r2SCAN meta-GGA gives Cl3La3O7Si2 (space group P21, #4) a modulus of rigidity of 45 GPa and a Young's modulus E of 114 GPa.
GGA-PBEsol predicts that La3S2Te (space group P-3m1, #164) has a modulus of rigidity of 36 GPa and a Young's modulus E of 94 GPa.
r2SCAN+rVV10 predicts that Mg2Te3Zn (space group Cc, #9) has a modulus of rigidity of 16 GPa and a Young's modulus E of 43 GPa.
r2SCAN meta-GGA predicts that CoNbSi (space group Pnma, #62) has a modulus of rigidity of 141 GPa and a Young's modulus E of 353 GPa.
r2SCAN meta-GGA gives K2ZrGe2O7 (space group C2/c) a modulus of rigidity of 42 GPa and a Young's modulus E of 104 GPa.
r2SCAN+U+rVV10 gives F8Mn3Tl2 (space group C2/m, #12) a modulus of rigidity of 8 GPa and a Young's modulus E of 23 GPa.
r2SCAN+rVV10 gives Bi2CaO4 (space group C2/m, #12) a modulus of rigidity of 32 GPa and a Young's modulus E of 81 GPa.
r2SCAN meta-GGA gives GaNbSi (space group Fdd2, #43) a modulus of rigidity of 109 GPa and a Young's modulus E of 266 GPa.
r2SCAN meta-GGA predicts that O11U2V2 (space group P21/c, #14) has a modulus of rigidity of 21 GPa and a Young's modulus E of 55 GPa.
r2SCAN meta-GGA gives CaFe2O4-type O4SrY2 a modulus of rigidity of 68 GPa and a Young's modulus E of 173 GPa. As measured, O4SrY2 (Pnma) has a shear modulus of 64 GPa (polycrystal, 99% dense, ultrasonic pulse-echo) and a Young's modulus of 162 GPa (CaFe2O4 type, orthorhombic, ceramic, 298 K, about 99% dense, ultrasonic pulse-echo).
r2SCAN meta-GGA predicts that CuSe2 (space group Pa-3) has a modulus of rigidity of 29 GPa and a Young's modulus E of 77 GPa.
r2SCAN meta-GGA gives AgMg2InSe4 (space group Pmn21) a modulus of rigidity of 15 GPa and a Young's modulus E of 41 GPa.
r2SCAN meta-GGA gives AgHgS (space group C2/m, #12) a modulus of rigidity of 6 GPa and a Young's modulus E of 17 GPa.
r2SCAN+rVV10 predicts that BiO5Ru (space group P1, #1) has a modulus of rigidity of 13 GPa and a Young's modulus E of 35 GPa.
r2SCAN meta-GGA predicts that HgLu2O4 (space group Fd-3m, #227) has a modulus of rigidity of 48 GPa and a Young's modulus E of 129 GPa.
r2SCAN meta-GGA predicts that La2O13P4 (space group C2221, #20) has a modulus of rigidity of 23 GPa and a Young's modulus E of 63 GPa.
r2SCAN meta-GGA gives Ir16SbSi15 (space group Cm, #8) a modulus of rigidity of 90 GPa and a Young's modulus E of 237 GPa.
r2SCAN+rVV10 predicts that CdS5Zn4 (space group I-4, #82) has a modulus of rigidity of 30 GPa and a Young's modulus E of 80 GPa.
r2SCAN+rVV10 predicts that LiCdAsO4 (space group Cmcm) has a modulus of rigidity of 37 GPa and a Young's modulus E of 99 GPa.
r2SCAN+rVV10 gives Ag2HgI2S (space group Cmc21, #36) a modulus of rigidity of 6 GPa and a Young's modulus E of 16 GPa.
r2SCAN meta-GGA predicts that Co2Gd2In (space group Cmmm, #65) has a modulus of rigidity of 37 GPa and a Young's modulus E of 94 GPa.
r2SCAN meta-GGA gives As2CaCd2 (space group P-3m1, #164) a modulus of rigidity of 33 GPa and a Young's modulus E of 82 GPa.
r2SCAN meta-GGA gives La2Cu2Sn (space group P4/mbm) a modulus of rigidity of 24 GPa and a Young's modulus E of 63 GPa.
r2SCAN meta-GGA gives W31Zn (space group Fm-3m, #225) a modulus of rigidity of 154 GPa and a Young's modulus E of 397 GPa.
r2SCAN meta-GGA gives Ge2NaO6Sc pyroxene a modulus of rigidity of 49 GPa and a Young's modulus E of 122 GPa.
r2SCAN+U predicts that CoO5RuSr (space group P21/c, #14) has a modulus of rigidity of 50 GPa and a Young's modulus E of 129 GPa.
r2SCAN meta-GGA gives Fe4GaMn (space group P3m1, #156) a modulus of rigidity of 65 GPa and a Young's modulus E of 170 GPa.
r2SCAN+rVV10 gives Tl6SeS2 (space group P31m) a modulus of rigidity of 10 GPa and a Young's modulus E of 26 GPa.
r2SCAN meta-GGA predicts that AuInNb6 (space group Pm-3, #200) has a modulus of rigidity of 48 GPa and a Young's modulus E of 131 GPa.
r2SCAN meta-GGA gives Ga16Ir7Ti6 (space group Fm-3m, #225) a modulus of rigidity of 58 GPa.
r2SCAN meta-GGA gives Ru3Sc2Si4 (space group C2/c, #15) a modulus of rigidity of 102 GPa and a Young's modulus E of 258 GPa.
r2SCAN meta-GGA gives N6Si2Sr5 (space group P212121, #19) a modulus of rigidity of 42 GPa and a Young's modulus E of 107 GPa.